Calculated properties

crystal; space group; system; functional; remark; volume [Å³ per atom]; measured
Zr₄SnSe₁₀ (zirconium tin selenide); C2/m; -; GFN1-xTB (tight binding); doubtful: it relaxed to a cell whose proportions differ from the given one's by over 8%; 23; -
BeCu₂GeSe₄; Ama2; -; MACE-MPA-0 (machine-learned potential); -; 21; -
CuInSe2; P-4m2; -; PBEsol; -; 24; CuInSe2 (I-42d): volume 24.26 Å³/atom (diffraction)
RhPd₈ intermetallic; I4/mmm; ε_biax = +1.5% in the (001) plane; PET-OMAD-S (machine-learned potential); -; 15; -
LiScTe2; Pnnm; -; PBEsol; -; 25; -
MoIr3; P63/mmc; +3% uniaxial strain along [1-100]; r2SCAN-L; -; 15; unstrained MoIr3 (P63/mmc): volume 14.29 Å³/atom (diffraction)
C₁₆H₆N₄O₄; P2₁; -; HSE06+D3(BJ); -; 11; volume 10.83 Å³/atom (100 K, diffraction)
Hf₅Zr₃N₈ (hafnium zirconium nitride); P2/m; ε_biax = -1.5% in the (001) plane; r2SCAN; -; 12; -
Cr₃MnSe₈ (chromium manganese selenide); R3̄m; ε_biax = -4.5% in the (0001) plane; rev-vdW-DF2; -; 20; -
PbTa₅Ge₆ (lead tantalum germanide); Cmmm; -; r2SCAN; -; 19; -
AuTl intermetallic; Pnma; -; HISS; doubtful: it relaxed to a cell whose proportions differ from the given one's by over 8%; 24; -
RuCuZn2; P42/mmc; -; PBEsol; -; 13; -
HfTi₅C₄ (hafnium titanium carbide); P3m1; P = 16 GPa; PBEsol; -; 11; -
BaOsGeO₆; P3̄1m; -; PBEsol; -; 15; -
Zr₄ZnCdO (zirconium zinc cadmium oxide); P1̄; -; HSE06; -; 19; -
NpCo₂ intermetallic; R3̄m; -; r2SCAN; doubtful: the cells may be in different spin or electronic states, so their differences needn't come from the stated change; 15; NpCo2 (Fd-3m): volume 14.56 Å³/atom (diffraction)
Au₃In intermetallic; Pmmn; ε_biax = +0.75% in the (001) plane; r2SCAN; -; 19; unstrained Au3In (Pmmn): volume 17.98 Å³/atom (diffraction)
quartz (SiO₂); P3₂21; -; MACE-MPA-0 (machine-learned potential); -; 13; volume 12.58 Å³/atom (diffraction)
BaLaBiZrO6; R3; -; PBEsol; -; 16; -
SrPd₄O₈ (strontium palladium oxide); R3̄m; ε_biax = -1.5% in the (0001) plane; r2SCAN; -; 15; -
Ti₃Ru₂Fe intermetallic; P4/mmm; P = 3 GPa; r2SCAN; -; 14; -
wurtzite CdS; P63mc; +2% biaxial strain in the (10-10) plane; PBEsol; -; 25; unstrained CdS (P63mc): volume 25.12 Å³/atom (diffraction)
Ba₄GeBr₁₀; I4/m; -; PBEsol; -; 35; -
LiNbRuSi (lithium niobium ruthenium silicide); F4̄3m; -; PET-OMat-S+D3(BJ) (machine-learned potential); -; 13; -
La₃Zn₂N₃P₂; I4/mmm; -; MACE-MPA-0 (machine-learned potential); -; 17; -
Co₆AlGa intermetallic; P4/mmm; ε_biax = +0.75% in the (110) plane; CHGNet 0.3.0 (machine-learned potential); doubtful: it relaxed to a cell whose proportions differ from the given one's by over 8%; 11; -
In5Ga3As5Sb3; R3m; -1.2% biaxial strain in the (0001) plane; PBEsol; -; 28; -
HfSi3C4; Amm2; Imm2 order with 42% unlike pairs; LDA; -; 11; -
Co₂Ga₂Ge (cobalt gallium germanide); P3̄m1; ε_biax = -2% in the (0001) plane; r2SCAN; -; 13; -
ZnTeSe₄; P2/c; -; PET-OMAD-S (machine-learned potential); -; 27; -
Zr₃ReAl₃Si₂ (zirconium rhenium aluminum silicide); P6̄2m; ε_[0001] = +1%, uniaxial; PET-OMAD-S (machine-learned potential); -; 17; -
PbSnZnSe₃ (lead tin zinc selenide); I4mm; P = 2 GPa; r2SCAN+rVV10; -; 25; -